Calculated properties

formula & symmetry & case & functional & remark & result & experimental value \\
\hline
stibnite Sb₂S₃ & Pnma, No. 62 & W atom occupying a Sb lattice site (W_Sb) (5-fold site), on 1 of 16 sublattice sites & r²SCAN+rVV10 & - & theoretical largest gap near EF 0.469 eV; theoretical E_LUMO − E_HOMO 0.368 eV & undoped Sb2S3 (Pnma): band gap = 1.78 eV (direct) \\
LiNbO3-type ZnTiO3 & R3c & Cr substituting for Ti, 1 in 8 & CAM-B3LYP & - & theoretical largest gap near EF 5.812 eV; theoretical E_LUMO − E_HOMO 5.812 eV; cell spin magnetic moment 2 μ_B; highest spin magnetic moment among all atomic sites 1.723 μ_B & undoped ZnTiO3 (R-3): band gap = 3.1 eV \\
orthorhombic Cs₃Li₂Br₅ & Imm2, No. 44 & neutral Li vacancy (V_Li), periodic cell with 30 atoms & r2SCAN & - & theoretical largest gap near EF 4.213 eV; theoretical E_LUMO − E_HOMO 0.484 eV & - \\
orthorhombic K₂LiAs & Cmcm, No. 63 & neutral As antisite on the Li site (As_Li), periodic cell with 32 atoms & HSE06 & - & theoretical largest gap near EF 0.902 eV; theoretical E_LUMO − E_HOMO 0.902 eV & - \\
monoclinic Zn₈CdSe₉ & Cm, No. 8 & near configuration & HSEsol & - & theoretical largest gap near EF 1.974 eV; theoretical E_LUMO − E_HOMO 1.974 eV & - \\
rhombohedral VMoF₆ & R-3, No. 148 & neutral Mo vacancy (Vac_Mo), periodic cell with 32 atoms & r²SCANh & - & theoretical largest gap near EF 1.509 eV; theoretical E_LUMO − E_HOMO 1.509 eV; cell spin magnetic moment 14 μ_B; highest spin magnetic moment among all atomic sites 1.974 μ_B & - \\
tetragonal ThNAt & P4/nmm, No. 129 & Ge atom occupying a N lattice site (Ge_N), on 1 of 8 sublattice sites & HSEsol & - & theoretical largest gap near EF 1.484 eV; theoretical E_LUMO − E_HOMO 0.000 eV; cell spin magnetic moment 1 μ_B; highest spin magnetic moment among all atomic sites 0.314 μ_B & - \\
AgAlSSe & I212121 & Ga substituting for Al, 1 in 8 & HISS & - & theoretical largest gap near EF 3.158 eV; theoretical E_LUMO − E_HOMO 3.158 eV & - \\
Bi₃InSb₂Te₉ & - & sheet & r2SCAN & - & theoretical largest gap near EF 0.832 eV; theoretical E_LUMO − E_HOMO 0.832 eV & - \\
CdZn2S3 & P31m & Se substituting for S (next to 2 Cd and 2 Zn), 1 in 18 & TM & - & theoretical largest gap near EF 1.697 eV; theoretical E_LUMO − E_HOMO 1.697 eV & - \\
rhombohedral Na₂TlBiI₆ & R3, No. 146 & - & DD-r²SCANH & - & theoretical largest gap near EF 3.503 eV; theoretical E_LUMO − E_HOMO 3.503 eV & - \\
zinc blende ZnO & - & Co atom occupying a Zn lattice site (Co_Zn), on 1 of 16 sublattice sites & DD-r²SCANH & doubtful & theoretical largest gap near EF 1.804 eV & undoped ZnO (zinc blende, F-43m): band gap = 3.27 eV \\
tetragonal CdZnSSe & P-4m2, No. 115 & Te atom occupying a S lattice site (Te_S), on 1 of 8 sublattice sites & rSCAN & - & theoretical largest gap near EF 1.363 eV; theoretical E_LUMO − E_HOMO 1.363 eV & Cd0.5Zn0.5S0.5Se0.5 (wurtzite, P63mc): band gap = 2.43 eV (film, 300 K, optical transmission) \\
In5Al3P3As5 & Pm & neutral P vacancy (next to 1 Al and 3 In), 32-atom cell & HSE06 & - & theoretical largest gap near EF 0.257 eV; theoretical E_LUMO − E_HOMO 0.000 eV & - \\
CdHgTe2 & P3m1 & Zn substituting for Hg (site 2 of 2), 1 in 8 & WC & - & theoretical largest gap near EF 0.219 eV; theoretical E_LUMO − E_HOMO 0.219 eV & - \\
trigonal Pb₆S₅Te & P-3m1, No. 164 & - & ωB97X & - & theoretical largest gap near EF 4.758 eV; theoretical E_LUMO − E_HOMO 4.758 eV & - \\
Ca4IrO6 & R-3c & - & rMS-RPBEl & - & theoretical largest gap near EF 2.724 eV; theoretical E_LUMO − E_HOMO 0.000 eV & - \\
tetragonal Li₂AcBS₄ & I-42m, No. 121 & - & M06-2X & - & theoretical largest gap near EF 5.216 eV; theoretical E_LUMO − E_HOMO 5.216 eV & - \\
rhombohedral KSr₂InBr₆ & R3, No. 146 & Te atom occupying a Br lattice site (Te_Br) (site 1 of 2), on 1 of 18 sublattice sites & CAM-B3LYP & doubtful & theoretical largest gap near EF 3.804 eV & - \\
monoclinic GeS₂O₈ & C2/m, No. 12 & Cl atom occupying an O lattice site (Cl_O) (site 3 of 3), on 1 of 24 sublattice sites & HSE06+D3(BJ) & - & theoretical largest gap near EF 2.244 eV; theoretical E_LUMO − E_HOMO 1.787 eV; cell spin magnetic moment 1 μ_B; highest spin magnetic moment among all atomic sites 0.266 μ_B & - \\
monoclinic Pb₄S₃Se & P2/m, No. 10 & neutral Se antisite on the S site (Se_S) (site 1 of 3), periodic cell with 32 atoms & optB88-vdW & - & theoretical largest gap near EF 0.404 eV; theoretical E_LUMO − E_HOMO 0.404 eV & - \\
orthorhombic BaZnO₂ & Cmcm, No. 63 & - & DD-RSH-CAM & - & theoretical largest gap near EF 5.219 eV; theoretical E_LUMO − E_HOMO 5.219 eV & - \\
rhombohedral BaOsF₆ & R-3m, No. 166 & Ca atom occupying a Ba lattice site (Ca_Ba), on 1 of 4 sublattice sites & r2SCAN & - & theoretical largest gap near EF 2.145 eV; theoretical E_LUMO − E_HOMO 0.566 eV & - \\
FrKCl2 & R-3m & neutral Cl vacancy, 28-atom cell & HSE06 & - & theoretical largest gap near EF 4.705 eV; theoretical E_LUMO − E_HOMO 0.282 eV; cell spin magnetic moment 1 μ_B; highest spin magnetic moment among all atomic sites 0.031 μ_B & - \\